DFT results

Task: estimate the r²SCAN result for CaPd2Si2 (I4/mmm).
Answer: ε2 at 0.5 eV excluding the intraband (Drude) term 53, ε2 at 0.75 eV excluding the intraband (Drude) term 40, ε2 at 1 eV excluding the intraband (Drude) term 30, ε2 at 1.25 eV excluding the intraband (Drude) term 21, ε2 at 1.5 eV excluding the intraband (Drude) term 17 and ε2 at 2 eV excluding the intraband (Drude) term 9.8

Q: What does r²SCAN give for stillwellite-type BaBPO5?
A: The cell volume per atom is 12.9 Å^3/atom.
When BaBPO5 (P3221) is measured, the volume is 12.77 Å³/atom (diffraction).

Q: What does r²SCAN+U give for BaFe2(PO4)2 (P1)?
A: The n(O 2p) per atom summed over filled states is 5.1 and the occupied O 2p band center relative to the valence band maximum is -4.37 eV.

Q: What does r²SCAN+U give for Sr3LaV2O8 (Amm2)?
A: The density of states effective mass for electrons is 8.3 m₀, the conduction band effective density of states Nc at 300 K is 6e+20 cm⁻³, the energy of the next same-spin conduction band above the lowest conduction band is 0.00 eV, the hole effective mass is 3.1 m₀, the mh* (DOS) is 5.9 m₀ and the hole effective density of states (Nv) at 300 K is 3.6e+20 cm⁻³.

Q: What does r²SCAN give for VNiB3 (Cmcm) (remark: metallic, and in good metals electrons carry most of the heat)?
A: The K/G is 1.54, the speed of sound (longitudinal) is 9.43 km/s, the transverse elastic wave velocity vt is 5.56 km/s, the Debye sound velocity vD is 6.16 km/s, the ΘD is 924 K and the minimum lattice thermal conductivity is 2.9 W/m·K.

Task: estimate the r²SCAN+rVV10 result for C18H14BrN3O2S (P-1).
Answer: calculated direct band gap 2.50 eV

Task: estimate the r²SCAN result for ordered Mg2.5Zn0.5Pd2 (P4/mmm).
Answer: ε2 at 0.5 eV excluding the intraband (Drude) term 74, ε2 at 0.75 eV excluding the intraband (Drude) term 51, ε2 at 1 eV excluding the intraband (Drude) term 28, ε2 at 1.25 eV excluding the intraband (Drude) term 23, ε2 at 1.5 eV excluding the intraband (Drude) term 14 and ε2 at 2 eV excluding the intraband (Drude) term 9.9

Q: What does r²SCAN+rVV10 give for HgH4TeO6 (Pna21)?
A: The electron effective mass is 0.49 m₀.